TaYN₂ (#194); r2SCAN meta-GGA; compression modulus 260 GPa
AgBaC₈ (#183); r2SCAN+rVV10; compression modulus 82 GPa
ScV2O4 (I41/amd); r2SCAN meta-GGA; compression modulus 189 GPa
BiSbTeS₂ (#62); r2SCAN+D4; compression modulus 31 GPa
AgIr₂P₂Cl (#129); r2SCAN meta-GGA; compression modulus 56 GPa
Al₃₃Co₁₄Ti₁₂ (#123); r2SCAN meta-GGA; compression modulus 148 GPa
Al₄₀BiN₃₉ (#8); r2SCAN meta-GGA; compression modulus 200 GPa
Al₃LiNaSbTe₄ (#6); r2SCAN+rVV10; compression modulus 33 GPa
VO₂ (#12); r2SCAN meta-GGA; compression modulus 103 GPa; vs expt.: VO2 (monoclinic M1, P21/c): bulk modulus 194 GPa (single crystal, 300 K, single-crystal XRD equation of state)
CsBiTe2 (R-3m); r2SCAN+rVV10; compression modulus 29 GPa
TcMo₃V₄ (#166); r2SCAN meta-GGA; compression modulus 246 GPa
LuMg2 (Fd-3m); r2SCAN meta-GGA; compression modulus 48 GPa
rock-salt ThSe; r2SCAN+rVV10; compression modulus 111 GPa; vs expt.: bulk modulus 125 GPa
alpha-CrHgO₄; r2SCAN meta-GGA; compression modulus 28 GPa
MoCu₂Te₄ (#217); r2SCAN meta-GGA; compression modulus 16 GPa
Mn₃Mg₁₀O₁₆ (#12); r2SCAN+U; compression modulus 159 GPa